SnK2H6 (Fm-3m) by LDA => single-crystal elastic constant C44 12.13 GPa, Hill-averaged Poisson ratio 0.284, longitudinal wave velocity of the polycrystalline aggregate 3.530 km s⁻¹, transverse acoustic velocity v_T in polycrystalline form 1.938 km s⁻¹, Θ_D (elastic) 269.3 K
VSi (P2_13) by HSE06 => cell volume per atom 12.9 Å^3/atom
PdY3Ba (Pm-3m) by WC (remark: doubtful) => D(E) averaged from about 0.2 eV below to about 0.2 eV above E_F 1.465 states/eV per atom
HfZr2Au (P4/mmm) by LDA => computed band gap 0.00 eV
InAl2PAs2 (I-4m2) by LDA => computed band gap 1.23 eV
β-gallium sesquiselenide (Cc) by PBEsol => lowest optical-branch frequency at the BZ center (negative for an imaginary mode) 51.19 cm^-1
IrRu2V3 (C2/m) by r2SCAN => D(E) averaged from about 0.2 eV below to about 0.2 eV above E_F 1.275 states/eV per atom
HgAg2SiS2Se2 (C2) by HSE06 => cell volume per atom 24.2 Å^3/atom
AlNi2Mg (P4/mmm) by LDA => cell volume per atom 12.1 Å^3/atom
In3Ga2AsSb4 (R3m) by PBEsol0+SOC => computed band gap 0.50 eV
Al6NiCo3Ti2 (I4mm) by LDA (remark: doubtful: it includes the strain energy of another functional's geometry) => formation energy -0.59 eV per atom
Li4NiZn3 (P4/mmm) by HSE06 => computed band gap 0.00 eV
ZrTiGeSe6 (R3) by r2SCAN => D(E) averaged from about 0.2 eV below to about 0.2 eV above E_F 0.247 states/eV per atom
AlLiSiSe4 (I-4) by HSE06 (remark: without LO-TO splitting) => top zone-centre optical mode 425 cm^-1
Ru2MoMn3 (P4/mmm) by PET-OMat-S (machine-learned potential) => Voigt–Reuss–Hill shear modulus 74.81 GPa, modulus of elasticity (Hill average) 197.5 GPa, single-crystal elastic constant C11 241.3 GPa, single-crystal elastic constant C12 168.0 GPa, single-crystal elastic constant C13 149.5 GPa, single-crystal elastic constant C33 232.1 GPa
MgZn2WN4 (I-42m) by r2SCAN => a-axis length 4.699 Å, c-axis length 8.964 Å, calculated density 6.626 g/cm3, mean nearest-neighbor separation 1.938 Å
B11 AuTi, +2.4% uniaxial strain along [001], other dimensions held by rev-vdW-DF2 => lowest optical-branch frequency at the BZ center (negative for an imaginary mode) 97.81 cm^-1
Ag2CS3 (P2_1/m) by PBEsol => Voigt–Reuss–Hill shear modulus 11.05 GPa, modulus of elasticity (Hill average) 29.58 GPa, highest Γ-point phonon frequency of the simulation cell 913.7 cm^-1, Hill-averaged Poisson ratio 0.338, longitudinal wave velocity of the polycrystalline aggregate 3.179 km s⁻¹, transverse acoustic velocity v_T in polycrystalline form 1.571 km s⁻¹
Ag (Fm-3m), +3% biaxial strain in the (111) plane by optB88-vdW => resistivity–mean free path product in the basal plane 8.996 10⁻¹⁶ Ω m², ρλ along the c-axis 8.651 10⁻¹⁶ Ω m², mean in-plane normal stress in the tension-positive convention 4.357 GPa
zinc-blende GaN (F-43m), -2% biaxial strain in the (110) plane by r²SCAN+D3(BJ) => computed band gap 2.25 eV [observed: unstrained GaN (cubic, F-43m): band gap = 3.3 eV]
CuCeGe (P6_3/mmc) by r2SCAN => formation energy -0.70 eV per atom
SnGaSb (P-3m1), -3% uniaxial strain along [1-100] by r2SCAN => D(E) averaged from about 0.2 eV below to about 0.2 eV above E_F 0.026 states/eV per atom, strain-induced change in total energy 6.345 meV atom⁻¹, longitudinal stress in uniaxial tension (+) or compression (−) -2.122 GPa
ZrGe2O6 (P-31m), +6.75% shear strain between [11-20] and [0001] by r²SCAN+D3(BJ)-ATM => low-frequency dielectric constant 24.3
Sn2Cd2ZnTe5 (R3m) by r2SCAN => cell volume per atom 37.7 Å^3/atom
Ga3BNP3 (Amm2) by r2SCAN => lowest optical-branch frequency at the BZ center (negative for an imaginary mode) 103.3 cm^-1
GdCuMnGe2 (I-4m2) by SevenNet-l3i5 (machine-learned potential) => cell volume per atom 17.5 Å^3/atom
PdRuTi4 (P4/mmm), -3% biaxial strain in the (001) plane, other dimensions held by r2SCAN => mean nearest-neighbor separation 2.642 Å, minimum first-shell distance around Ru 2.603 Å, longest Ru bond length in the first coordination shell 2.603 Å
dimanganese nitride (P6_3/mmc), at 6 GPa by PBEsol+DMFT => highest long-lived on-site d-electron moment in the paramagnetic (PM) phase 0.355 μ_B, maximum instantaneous local moment of a d shell 2.009 μ_B, m*/m_band 1.475
AlSb (F-43m), -2.4% biaxial strain in the (001) plane by HSE06 => cell volume per atom 28.6 Å^3/atom [observed: unstrained AlSb (F-43m): volume = 28.86 Å³/atom (diffraction)]
Ga4C3 (R-3m) by PBEsol => cell volume per atom 12.3 Å^3/atom
Ir2AgSc3 (P-3m1) by PBEsol => D(E) averaged from about 0.4 eV below to about 0.4 eV above E_F 0.501 states/eV per atom, ScIr–ScAg mixing energy (Pm-3m endmembers as reference) -8.932 meV atom⁻¹
CuRh2Ta (P4/mmm) by optB88-vdW => cell volume per atom 14.4 Å^3/atom